First-principles data

Q: What does DFT-PBE give for ordered Sn$_{1.5}$Ge$_{0.5}$C (C222$_1$, orthorhombic)?
A: The cell volume per atom is 20.1 Å3/atom.

Task: estimate the DFT-PBE result for GaYSc$_3$N$_5$ (R3m, rhombohedral).
Answer: CBM effective mass 0.30 m₀

Task: estimate the DFT-PBE result for niobium nitride (NbN) (I4$_1$md, tetragonal) (-2% (100) biaxial strain).
Answer: E(ε) − E(0) 21.28 meV atom⁻¹ and mean in-plane stress (negative in compression) -15.82 GPa

Task: estimate the DFT-PBE result for InHgAsS3 (Cc) (+1.5% biaxial strain in the (001) plane, other dimensions held).
Answer: hole eff. mass (directional harmonic avg.) 0.656 m₀, E(ε) − E(0) 1.237 meV atom⁻¹ and mean in-plane stress (negative in compression) 0.580 GPa

In experiments on Cs3Sb2Br9 (P-3m1), the band gap is 2.36 eV (trigonal).
Q: What does WC give for trigonal cesium antimony bromide (P-3m1, trigonal)?
A: The theoretical direct band gap is 1.963 eV.

Task: estimate the DFT-PBE result for NiPd$_5$Te$_6$ (P-3m1, trigonal) (uniaxially strained by -2.25% along [0001]).
Answer: near-Fermi-level density of states (DOS, window half-width ≈ 0.4 eV) 0.586 states/eV per atom, E(ε) − E(0) 3.542 meV atom⁻¹ and uniaxial tensile stress (negative in compression) -2.381 GPa

Measurements on LiH (Fm-3m) find a volume of 8.16 Å³/atom (diffraction).
Task: estimate the DFT-PBE result for LiH (P63/mmc).
Answer: cell volume per atom 9.3 Å3/atom

Q: What does DFT-PBE give for Sb$_3$InO$_4$Se$_2$ (Amm2, orthorhombic) (under an applied pressure of 8 GPa)?
A: The near-Fermi-level density of states (DOS, window half-width ≈ 0.2 eV) is 0.072 states/eV per atom.

Task: estimate the DFT-PBE result for AgNa$_5$F$_6$ (P2/m, monoclinic) (uniaxially strained by +2.4% along [100]).
Answer: a 5.977 angstrom, b-axis lattice constant 3.324 angstrom, lattice parameter c 8.236 angstrom, mass density 3.418 g/cm3, mean nearest-neighbor separation 2.354 angstrom and shortest Ag–X distance (X in the first shell) 2.465 angstrom

Task: estimate the DFT-PBEsol result for MgCaGe (F-43m, cubic).
Answer: bulk modulus 45 GPa

Q: What does PET-MAD-S 1.6 (machine-learned potential) give for Al$_{10}$CoTa (R-3, rhombohedral) (-1.6% (0001) biaxial strain)?
A: The E(ε) − E(0) is 4.755 meV atom⁻¹ and the mean in-plane stress (negative in compression) is -3.324 GPa.

Task: estimate the HSE06@PBE result for InBN$_2$ (P3m1, trigonal).
Answer: theoretical direct band gap 1.875 eV